Calculated properties

Task: estimate the MACE-MPA-0 (machine-learned potential) result for InAl4P4As (I-4).
Answer: K_0 90 GPa

Task: estimate the Hartree-Fock result for InB3AsSb3 (Amm2, No. 38) (remark: doubtful).
Answer: strong-absorption onset (α = 10 μm⁻¹) 7.069 eV, reflectivity at 589 nm 17.33 %, refractive index n (λ = 589 nm) 2.426, imaginary part of the refractive index at 589 nm 0.000, refractive index n (λ = 193 nm) 3.081 and imaginary part of the refractive index at 193 nm 0.060

Task: estimate the r²SCAN result for Hf5Pt4Au intermetallic (P4/mmm, No. 123) (keeping the Ti5Pt4Au lattice).
Answer: average nearest-neighbour interatomic distance 2.781 Å and ⟨d⟩ from the Hf site to its 12 NNs 2.801 Å

Q: What does r²SCAN give for TaRhCoPt (Pmmm) (+1% uniaxial strain along [001], other dimensions held)?
A: The net spin moment is 0.23 μB/atom.

Task: estimate the r²SCAN result for gallium indium aluminum nitride (GaIn2AlN4) (I4/mmm, No. 139).
Answer: mean atomic volume 11.0 A^3/atom

Task: estimate the MACE-MPA-0 (machine-learned potential) result for TiZrCr intermetallic (Imma, No. 74) (remark: without LO-TO splitting).
Answer: highest Γ-point phonon frequency 212 cm-1

Task: estimate the optPBE-vdW result for Ru3Ga2B2 (Cmmm) (+2.4% uniaxial strain along [001]).
Answer: density of electronic states g(E) within roughly 0.2 eV on either side of the Fermi level 0.541 states/eV per atom

Q: What does r²SCAN give for chromium nitride (Cr8N) (P4_2/mnm, No. 136)?
A: The mean atomic volume is 10.8 A^3/atom.

Q: What does WC give for cesium gold chloride (Cs5AuCl4) (C2/m, No. 12) (remark: doubtful: it includes the strain energy of another functional's geometry)?
A: The formation enthalpy is -1.81 eV per atom.

Task: estimate the LAK result for AgAlSiTe4 (I-4, No. 82) (+0.8% uniaxial deformation along [001]).
Answer: conduction-band effective mass 0.55 m_0

Task: estimate the GGA-PBEsol result for Sc3Cd2In intermetallic (P4/mmm, No. 123).
Answer: formation enthalpy -0.39 eV per atom

Task: estimate the GGA-PBEsol result for magnesium aluminum phosphide (MgAl2P2) (P6_3/mmc, No. 194).
Answer: arithmetic mean of the Voigt and Reuss shear moduli 45.32 GPa, polycrystalline Young's modulus (Hill) 113.2 GPa, elastic constant C11 148.1 GPa, elastic constant C12 41.27 GPa, elastic constant C13 37.47 GPa and elastic constant C33 146.7 GPa

Task: estimate the rev-vdW-DF2 result for H2InCl5 (P1, No. 1).
Answer: hole effective mass (harmonic mean over directions) 1.748 m_0

Task: estimate the HSE result for Cs2NiBrCl5 (I4mm, No. 107) (+2.4% biaxial (001) strain at constant perpendicular cell length) (remark: doubtful).
Answer: hole effective mass (harmonic mean over directions) 2.107 m_0

Task: estimate the HSE result for BeMg2SeTe2 (Imm2, No. 44) (biaxially strained by -1.2% in the (010) plane).
Answer: computed bandgap energy 2.40 eV

Task: estimate the DD-r²SCANH result for monoclinic Ag2CO3 (-0.75% uniaxial deformation along [100]).
Answer: computed min. direct gap 3.296 eV

Q: What does HSEsol give for Pb2BiSbTe5 (P1) (on the lattice of Sn2BiSbTe5)?
A: The computed min. direct gap is 0.632 eV.

Q: What does HISS give for CuFe2CoNi intermetallic (P4mm, No. 99)?
A: The density of electronic states g(E) within roughly 0.2 eV on either side of the Fermi level is 0.309 states/eV per atom, the spin polarization P close to the Fermi level is -42.52 % and the highest spin magnetic moment among all atomic sites is 3.183 μ_B.

Q: What does HSE give for molybdenum telluride (MoTe2) (P6_3mc, No. 186) (keeping the ZrTe2 lattice)?
A: The computed bandgap energy is 0.00 eV.
As measured, unstrained MoTe2 (phase not stated) has a band gap of 1.0 eV (approximate).

Q: What does GGA-PBEsol give for CuCN (P6mm, No. 183) (biaxially strained by +1.2% in the (11-20) plane)?
A: The hole effective mass (harmonic mean over directions) is 2.135 m_0, the elastic strain energy is 3.887 meV atom⁻¹ and the half-trace of the in-plane stress tensor (compression negative) is 4.025 GPa.

Q: What does PBEsol+DMFT give for NiCuSn2 intermetallic (P2_1/m, No. 11)?
A: The largest lasting magnetic moment of any d shell in the paramagnetic regime is 0.031 μ_B, the largest unscreened (instantaneous) d-shell local moment is 0.949 μ_B and the effective mass enhancement is 1.104.

Q: What does r²SCAN give for B2 AgMg?
A: The mean atomic volume is 18.0 A^3/atom.
When it is measured, the volume is 18.00 Å³/atom (diffraction).

Q: What does MACE-MPA-0 (machine-learned potential) give for gold gallium phosphide (Au5GaP) (P4/mmm, No. 123)?
A: The formation enthalpy is 0.05 eV per atom.

Q: What does r²SCAN give for Ba4SbTe2I (I4/mmm)?
A: The K_0 is 27 GPa.

Q: What does GGA-PBEsol give for Ga5AlP5As (P3m1, No. 156)?
A: The mean atomic volume is 20.6 A^3/atom.

Task: estimate the AM05 result for manganese palladium phosphide (MnPdP) (P-62m, No. 189) (120° magnetically ordered state).
Answer: net spin moment 0.00 μB/atom

Q: What does MN15-L give for Rb2PbTe2 (Ibam)?
A: The computed min. direct gap is 1.606 eV.

Q: What does r²SCAN-L give for yttrium barium silver oxide (YBa2Ag3O6) (P4/mmm, No. 123) (under 8 GPa)?
A: The density of electronic states g(E) within roughly 0.4 eV on either side of the Fermi level is 0.107 states/eV per atom.

Task: estimate the r²SCAN result for manganese cobalt indium nitride (MnCo2InN) (P4/mmm, No. 123) (-1.6% uniaxial deformation along [001]) (remark: doubtful).
Answer: mean atomic volume 11.7 A^3/atom

Q: What does GGA-PBEsol give for TiNb4 intermetallic (I4/m, No. 87)?
A: The mean atomic volume is 17.3 A^3/atom.

Q: What does MS-B86bl give for Ba4Pd intermetallic (Pm-3m, No. 221)?
A: The computed bandgap energy is 0.00 eV.

Q: What does AM05 give for K2SnSeTe (P2_1/m, No. 11)?
A: The computed min. direct gap is 1.134 eV.